Simulation summary

* C10H4F2O2Te [Pnma]: rVV10 mean atomic volume 12.0 A^3/atom
* LuKS$_{2}$ [R$\bar{3}$m, no. 166]: DFT-LDA effective mass of electrons 0.49 m₀
* ZrPtSSe3 [Cm]: RPA@r²SCAN E$_{form}$ -0.96 eV/atom
* TbNi4Au [F-43m]: PBEsol+SOC magnetic moment per atom 1.12 Bohr magnetons per atom
* HfCrN [P4/nmm], +2% uniaxial strain along [001]: HSE mean atomic volume 11.9 A^3/atom
* rh-In$_{2}$O$_{3}$, -4.5% strain applied along the [1$\bar{1}$00] axis: BLYP effective mass of electrons 0.16 m₀ [experiment: unstrained In2O3 (Ia-3): electron mass = 0.3 m_e (crystalline)]
* BiIn$_{4}$ [Cmce, no. 64]: r²SCAN mean atomic volume 30.0 A^3/atom
* PtMoO4 [P2/c], on the lattice of NiMoO4: GGA-PBEsol electronic density of states near the Fermi level (within about 0.4 eV) 0.267 states/eV per atom
* pyrite-type SnO2 [Pa-3]: SOGGA11 theoretical band-gap energy 1.40 eV [experiment: SnO2 (P42/mnm): band gap = 3.6 eV (bulk)]
* Mg$_{4}$CsSbAs$_{2}$ [P4/mmm, no. 123]: r²SCAN mean atomic volume 28.9 A^3/atom
* La$_{6}$C$_{2}$SnSb [Fm$\bar{3}$m, no. 225]: LAK electronic density of states near the Fermi level (within about 0.2 eV) 0.614 states/eV per atom
* cubic TiBaO$_{3}$, under 4 GPa pressure: DFT-LDA mean atomic volume 12.0 A^3/atom [experiment: TiBaO3 (Pm-3m) at ambient pressure: volume = 12.86 Å³/atom (diffraction)]
* NbSi [P63/mmc]: GGA-PBEsol theoretical band-gap energy 0.00 eV
* MnLaNP [P4/nmm, no. 129], NSP calculation: OFR2 electronic density of states near the Fermi level (within about 0.4 eV) 0.616 states/eV per atom
* Hf2CAs [P63/mmc], +2% biaxial strain in the (0001) plane, other dimensions held: v2-sregTM electronic density of states near the Fermi level (within about 0.2 eV) 0.442 states/eV per atom
* MoPbF$_{6}$ [P312, no. 149], -3% strain applied along the [0001] axis: sX-LDA magnetic moment per atom 0.25 Bohr magnetons per atom
* Sn$_{3}$Ni$_{4}$Y$_{2}$Mg [P$\bar{4}$m2, no. 115]: r²SCAN+rVV10 electronic density of states near the Fermi level (within about 0.2 eV) 0.636 states/eV per atom
* Al$_{3}$PtFe$_{2}$ [P4/mmm, no. 123]: r²SCAN magnetic moment per atom 0.04 Bohr magnetons per atom
* SnZnN$_{2}$ [R3m, no. 160], relaxed from the Cm phase: SevenNet-0+D3(BJ) (machine-learned potential) mean atomic volume 13.7 A^3/atom
* Ag$_{7}$Ge [Fm$\bar{3}$m, no. 225], (001)-plane biaxial strain: +0.5%: SOGGA mean atomic volume 16.5 A^3/atom
* C$_{6}$H$_{5}$I$_{2}$N [P2$_{1}$2$_{1}$2$_{1}$, no. 19], (010)-plane biaxial strain: +2%: rVV10 orientationally averaged effective hole mass (harmonic average) 3.337 m₀, elastic strain energy 0.428 meV/atom, mean biaxial stress (tension positive) 0.228 GPa
* CuFe$_{4}$Ta$_{5}$ [P4/mmm, no. 123], using the Hf$_{5}$Fe$_{4}$Cu cell parameters: GGA-PBEsol magnetic moment per atom 0.37 Bohr magnetons per atom
* C$_{26}$H$_{26}$Br$_{2}$N$_{2}$O$_{3}$ [P$\bar{1}$, no. 2]: PBEsol+D3(BJ) theoretical band-gap energy 1.06 eV
* LaCO [C2/m, no. 12]: HSE theoretical band-gap energy 4.38 eV
* FeCuCa$_{2}$O$_{3}$Se [P4/nmm, no. 129]: GGA-PBEsol lattice constant a 3.802 Å, c lattice constant 15.18 Å, density 4.941 g/cm3, average nearest-neighbor distance 2.152 Å [experiment: a = 3.864, c = 15.315 Å (300 K, synchrotron powder X-ray diffraction)]
* MoTaSi [P$\bar{6}$2m, no. 189]: r²SCAN E$_{form}$ -0.56 eV/atom
* Fe13Ga3 [Amm2]: PBEsol+SOC theoretical band-gap energy 0.00 eV
* Li2CdSi [Fm-3m]: DFT-LDA electronic density of states near the Fermi level (within about 0.2 eV) 0.314 states/eV per atom, Fermi-surface average of v$_{F}$ 8.551 10⁵ m/s, arithmetic mean of the Voigt and Reuss shear moduli 26.48 GPa, Hill Young's modulus E$_{H}$ 69.12 GPa, C$_{11}$ 66.92 GPa, C$_{12}$ 55.29 GPa
* Sn$_{2}$NbZrTe$_{8}$ [Pm, no. 6]: r²SCAN+D3(BJ) (remark: doubtful: the average over energy may be far from the value at the Fermi level itself, and can even change the other way) electronic density of states near the Fermi level (within about 0.4 eV) 0.413 states/eV per atom
* IrBa$_{2}$O$_{4}$ [I4/mmm, no. 139], (001)-plane biaxial strain: +2%: r²SCAN electronic density of states near the Fermi level (within about 0.2 eV) 0.558 states/eV per atom, elastic strain energy 11.03 meV/atom, mean biaxial stress (tension positive) 5.372 GPa
* Ag$_{8}$TaZr [Cmmm, no. 65]: WC electronic density of states near the Fermi level (within about 0.2 eV) 0.627 states/eV per atom
* Pt$_{2}$NiFe [P$\bar{1}$, no. 2]: GGA-PBEsol mean atomic volume 13.2 A^3/atom